Computed values

rutile germanium(IV) oxide (P4₂/mnm, no. 136) (under uniaxial strain of +0.75% in the [001] direction) was studied in GGA-PBEsol, where its total energy per atom referenced to zero strain equals 0.644 meV per atom and its uniaxial stress σ (positive in tension) equals 3.020 GPa.
PbSi₂N₄ (P2₁/m, no. 11) was studied in PET-OMat-S (machine-learned potential), where its formation energy per atom equals -0.29 eV atom⁻¹.
Within GFN1-xTB (tight binding), 2H-SiGe (-1.6% (0001) biaxial strain) (remark: without LO-TO splitting) is found to have a highest optical phonon frequency at Γ of 350 cm-1. When Si0.5Ge0.5 (diamond-type random alloy, Fd-3m) is measured, the highest zone-centre phonon is 490 cm⁻¹ (film, 300 K, Raman scattering).
Within GGA-PBEsol, TaNbO₅ (P2₁/m, no. 11) (under uniaxial strain of -3.6% in the [010] direction) is found to have a total energy per atom referenced to zero strain of 14.07 meV per atom and a uniaxial stress σ (positive in tension) of -8.667 GPa.
Within LDA, Ge₄S₃Se₅ (C2, no. 5) (+2% (001) biaxial strain) is found to have a total energy per atom referenced to zero strain of 3.611 meV per atom and a direction-averaged in-plane stress σ_ip (positive for tension) of 1.177 GPa.
barium aluminum tantalate (Ba₂AlTaO₆) (P4/mmm, no. 123) was studied in r²SCAN, where its cell volume per atom equals 12.9 Å^3/atom.
Ca3Fe2O6 (I4/mmm) (on the lattice of Sr3Fe2O6) was studied in GGA-PBE, where its D(E) averaged from about 0.4 eV below to about 0.4 eV above E_F equals 0.342 states/eV per atom, its near-E_F spin polarization equals -58.99 % and its largest local spin magnetic moment μ_spin equals 3.454 Bohr magnetons.
Within GGA-PBEsol, NbTaMo₂ (P4/mmm, no. 123) is found to have a wavenumber of the lowest-lying optical phonon at the Brillouin zone centre (negative if imaginary) of 119.9 cm-1.
A nanosheet of Sn₃V₂O₈ (+2.4% in-plane biaxial strain) was studied in GGA-PBE, where its average nearest-neighbor distance ⟨d_NN⟩ equals 1.823 Å, its separation of the outermost nuclei along the surface normal equals 4.897 Å, its minimum distance from O to its nearest neighbors equals 1.714 Å and its distance from oxygen to the furthest atom in its first coordination sphere equals 1.771 Å.
Within GGA-PBEsol, GaAlAsP (Pmm2, no. 25) (at 1.5 gigapascals) is found to have a wavenumber of the lowest-lying optical phonon at the Brillouin zone centre (negative if imaginary) of 90.50 cm-1, an average electronic part of the relative permittivity of 10.26 and a polarization-averaged long-wavelength refractive index of 3.203.
Pt₂BC₂ (I4/mmm, no. 139) was studied in r²SCAN, where its D(E) averaged from about 0.2 eV below to about 0.2 eV above E_F equals 0.354 states/eV per atom.
Fe2SeS (Pmc21) was studied in MACE-MPA-0 (machine-learned potential), where its K_0 equals 56 GPa.
Within GGA-PBE, Sr₂TiRuO₆ (P4/mmm, no. 123) (+0.75% (001) biaxial strain) is found to have an ε_⊥ (normal to the (001) plane) of -0.416 %.
Within RPBE, PtCd3Se3Te (P4/mmm) is found to have a formation energy per atom of -0.25 eV atom⁻¹.
Au₃La (Fm-3m, no. 225) (in the unit cell of Mg₃La) was studied in GGA-PBE, where its mean Fermi velocity ⟨v_F⟩ equals 7.263 10⁵ m/s.
GeSi₃ (P-4m2, no. 115) was studied in GW (G0W0 from PBE), where its computed energy gap equals 0.86 eV.